Computed values

With WC, we obtain for titanium iridium germanide (TiIrGe) [P-6m2] (-1.5% uniaxial strain along [0001]) a calculated energy gap of 0.00 eV. In the lab, unstrained TiIrGe (Pnma) shows a band gap of 0 eV (a metal, no gap).
Calculations on Ta2Nb2AsBi3 [Pmm2] with HSEsol yield a calculated energy gap of 0.00 eV.
With LDA, we obtain for trirutile-type MgTa2O6 (+3% biaxial strain in the (001) plane, other dimensions held) a calculated energy gap of 2.66 eV. In the lab, MgTa2O6 (P42/mnm) shows an optical gap of 4.28 eV (at an unstated temperature, from the absorption edge in transmission, on a single crystal).
Calculations on RaBe2As2 [I4/mmm] with DD-r²SCANH yield a calculated energy gap of 1.04 eV.
With RS-DDH+SOC, we obtain for Na2TiTeO6 [R3] a calculated energy gap of 5.43 eV.
Calculations on W8Hg [I4/mmm] (on the lattice of Ta8Hg) with HSE12s yield a calculated energy gap of 0.00 eV.
Calculations on Ga2PSb [P3m1] with HISS (remark: doubtful) yield a calculated energy gap of 0.24 eV.
With B1WC, we obtain for rubidium sodium rhodium fluoride (Rb2NaRhF6) [Fm-3m] a calculated energy gap of 4.12 eV.
Calculations on Zr4Rh4BiSb3 [P-43m] with vdW-DF3-opt1 yield a calculated energy gap of 1.15 eV.
With HSE06, we obtain for the Mo-Zn compound MoZn3 [P4/mmm] (on the lattice of TaZn3) a calculated energy gap of 0.00 eV.
Calculations on indium gallium sulfide (InGaS3) [Cmc21] with HSE06+D3(BJ) yield a calculated energy gap of 2.86 eV. As measured, InGaS3 (P61) has a band gap of 2.73 eV (imaging spectroscopic ellipsometry).
With LDA, we obtain for Sc2O2S [P-3m1] a calculated energy gap of 1.84 eV.
With r2SCAN, we obtain for AgCuCdSiTe4 [I-4] (+2% biaxial strain in the (110) plane) a calculated energy gap of 0.46 eV.
Calculations on iron osmium rhodium germanide (FeOsRhGe) [F-43m] with HISS yield a calculated energy gap of 0.00 eV.
Calculations on sodium silver gold fluoride (Na3Ag2AuF6) [C2/m] (-1.6% biaxial strain in the (001) plane) with HSE06 yield a calculated energy gap of 3.36 eV.
Calculations on Ga9NAs8 [P31m] with HSE03 yield a calculated energy gap of 0.23 eV.
With PBEsol, we obtain for ZnSiN2 [P3m1] (at 6 GPa) a calculated energy gap of 0.92 eV.
Calculations on the Sc-Nb-Cr compound ScNbCr4 [F-43m] with PBEsol yield a calculated energy gap of 0.00 eV.
Calculations on GaNbO4 [C2/m] (+4.5% biaxial strain in the (010) plane, other dimensions held) with r²SCAN+rVV10 yield a calculated energy gap of 4.02 eV.
Calculations on CsRbSb2F8 [C2] with TASK yield a calculated energy gap of 5.95 eV.
Calculations on cesium silver oxide (Cs3AgO2) [Ibam] with PBEsol yield a calculated energy gap of 1.51 eV.
Calculations on scandium aluminum nitride (ScAlN2) [P4/nmm] with HSE06 yield a calculated energy gap of 1.29 eV.
Calculations on GeNbSi2C3Sn [Cm] with HSE06 yield a calculated energy gap of 0.00 eV.
With HSE06, we obtain for Cu6SnWSe4S4 [Imm2] (+2.4% biaxial strain in the (010) plane) a calculated energy gap of 1.30 eV.